Computed values

formula	symmetry	case	method	remark	result	lab value
Cr5MoGe2	P-4m2	-	TPSS	-	density of electronic states g(E) within roughly 0.4 eV on either side of the Fermi level 0.751 states/eV per atom	-
TaAs2 (tantalum diarsenide)	I4/mmm	(101) surface, t_film = 9.5 Å	HSE06	doubtful	density of electronic states g(E) within roughly 0.2 eV on either side of the Fermi level 0.322 states/eV per atom	-
Sc2Zr3Zn2 (11-20)	R3m	t_film = 11.9 Å	r2SCAN+SOC	-	density of electronic states g(E) within roughly 0.2 eV on either side of the Fermi level 0.938 states/eV per atom	-
Hf3Rh2CuGaAl2	Cm	Ge substituting for Al, 1 in 6	r2SCAN	-	substitutional energy 0.26 eV	-
TaGeSb (100)	P4/nmm	t_film = 9.3 Å	PBEsol	-	workfunction 4.46 eV	-
Co4PtNi8	C2/m	-	PET-OMat-S (machine-learned potential)	-	formation energy -0.01 eV atom⁻¹	-
Ni5GaSe2	I4/mmm	sheet, 1 layer	HSE06	doubtful: it includes the strain energy of another functional's geometry	formation energy -0.36 eV atom⁻¹	-
In2SiO5	P-1	-	r2SCAN+rVV10	-	formation energy -2.33 eV atom⁻¹	-
Mn8Ga3Ge	Amm2	-	PBEsol	-	B0 166 GPa	-
Pd3In	Pm-3m	Co dopant on an In site (Co_In), site fraction 1/8	r2SCAN	doubtful: a missing or small moment may come from starting with too little spin, or none	substitutional energy 3.13 eV	-
Ca2PtAl3	P63/mmc	neutral B interstitial defect (B_i), periodic cell with 36 atoms	LDA	-	density of electronic states g(E) within roughly 0.4 eV on either side of the Fermi level 0.371 states/eV per atom	-
Cd4Hg3Te7	P1	-	r2SCAN	-	a 4.649 Å; length of lattice vector b 10.37 Å; length of lattice vector c 11.37 Å	-
In3Ga5P8	Amm2	neutral P vacancy defect (Vac_P) (site 2 of 5), periodic cell with 32 atoms	PBEsol	doubtful: the moment doesn't fit the electron count, so bands are partly filled on this k-mesh	total magnetic moment per cell 0.851 μB; largest atomic spin magnetic moment 0.077 μB	-
LiTlSe2 (110)	I-42d	t_film = 8.4 Å	WC	-	calculated band gap 1.28 eV	-
HfZrCoSi2	C2/m	-	MACE-MPA-0 (machine-learned potential)	-	mean atomic volume 15.7 A^3/atom	-
PdAl4Si (11-20)	R-3m	t_film = 6.3 Å	PET-OMat-S (machine-learned potential)	-	surface formation energy 0.95 J/m^2	-
BaSc2As2	I4/mmm	-	PBEsol	-	lowest zone-centre optic mode frequency (negative when imaginary) 65.99 cm^-1	-
HfSn2SiO8	Immm	-	r2SCAN	-	formation energy -2.48 eV atom⁻¹	-
Mg2La8In	C2/m	(110) surface, 10.4 Å film	PBEsol	-	workfunction 2.88 eV	-
YPtSi	Pnma	neutral Pt-on-Si antisite, 24-atom cell, from the pure elements	r2SCAN	-	formation energy 0.31 eV	-
HfCu2	P6/mmm	(11-20) surface, 12.7 Å film	LDA	-	workfunction 4.52 eV	-
C40 VSi2	P6422	-	r2SCAN	-	mean atomic volume 12.5 A^3/atom	volume 12.82 Å³/atom (diffraction)
SbTe	P-3m1	Ga dopant on a Sb site (Ga_Sb) (site 2 of 3), 16.7% Ga doping	r2SCAN+D3(BJ)	-	a 4.226 Å; length of lattice vector c 24.07 Å; mean dopant–neighbour distance over the 6 closest atoms 2.902 Å; lattice volume change on a per-atom basis -3.538 %	-
NaAcPb2S4	I4/mmm	Hg dopant on a Na site (Hg_Na), site fraction 1/4	PBEsol	-	calculated largest spacing between adjacent energy levels near the Fermi level 0.260 eV; calculated E_gap (HOMO-LUMO) 0.000 eV	-